DFT results

According to LDA+U, the (001) face of orthorhombic TiO2 (titanium dioxide) (space group Pnma, orthorhombic) (4.5 Å thick) has a valence band maximum below the vacuum level of 6.4 eV. Experiment gives TiO2 (P42/mnm) an ionisation energy of 7.36 eV (single crystal, (001) face, photoelectron spectroscopy).

At the DFT (PBEsol) level, a neutral Si vacancy (site 7 of 7) in W2Mo2GeSi7 (space group Pm) (24-atom cell) shows a mean density of states in a window of roughly ±0.4 eV centred on EF of 0.375 states/eV per atom.

According to DFT (PBEsol), the (110) surface of LiBiI4 (space group Imma) (9.4 Å film) has a specific surface energy of 0.2 J/m^2.

At the DFT (PBEsol) level, alpha-cristobalite germania (remark: doubtful: it includes the strain energy of another functional's geometry) shows an enthalpy of formation of -1.6 eV atom⁻¹. Experimentally, GeO2 (phase not stated) has a formation enthalpy of -551 kJ/mol (298 K).

According to DFT (PBE), rhombohedral AgCoSi4 (space group R-3m, rhombohedral) has a mean density of states in a window of roughly ±0.4 eV centred on EF of 0.415 states/eV per atom.

At the DFT (PBEsol) level, a film with its surfaces parallel to the (001) planes of KF (potassium fluoride) (roughly 14 Å in thickness, outermost K sites occupied by Ag) shows a theoretical electronic band gap of 1.6 eV.

According to DFT (PBEsol), a neutral O interstitial in A15 Mo3Os (space group Pm-3n) (32-atom cell) has a mean density of states in a window of roughly ±0.4 eV centred on EF of 0.891 states/eV per atom.

According to r2SCAN+D3(BJ), a neutral Cu interstitial defect (Cu_i) in trigonal TaWS3Se (space group P3m1, trigonal) (36-atom supercell) has a mean density of states in a window of roughly ±0.4 eV centred on EF of 0.412 states/eV per atom.

At the r2SCAN meta-GGA level, monoclinic Al2GaScP4 (space group Pm, monoclinic) shows an enthalpy of formation of -0.7 eV atom⁻¹.

According to MACE-MPA-0 (machine-learned potential), the (100) face of tetragonal HfSiTe (hafnium silicon telluride) (space group P4/nmm, tetragonal) (5.5 Å thick) has a specific surface energy of 1.3 J/m^2.

At the r2SCAN+D4 level, a neutral N vacancy (site 3 of 6) in Ga3AlN3As (space group P3m1) (48-atom cell) shows a mean density of states in a window of roughly ±0.4 eV centred on EF of 0.130 states/eV per atom.

According to DFT (PBE), the rock-salt titanium nitride (110) surface (5.9 Å thick) (remark: doubtful: it includes the strain energy of another functional's geometry) has a specific surface energy of 2.7 J/m^2.

According to DFT (PBEsol), Ga substituting for Ti (site 1 of 3) in ZrTi3O8 (space group Pm) (1 in 6) has a substitution energy of 6.3 eV.

According to PET-MAD-S 1.6 (machine-learned potential), tetragonal In2TlSbS4 (space group I-42m, tetragonal) has a highest phonon frequency at q = 0 for the cell used in the calculation of 342.0 cm-1.

At the DFT-LDA level, the (010) surface of BiSeI (space group Pnma) (6.3 Å film) shows a theoretical electronic band gap of 1.3 eV. As measured, bulk BiSeI (Pnma) has a band gap of 1.29 eV (powder, diffuse reflectance).

At the DFT (PBE) level, the 2H-silicon carbide (10-10) surface (space group P63mc, hexagonal) (slab thickness 10.7 Å, H-passivated) shows a CBM depth below vacuum of 2.2 eV.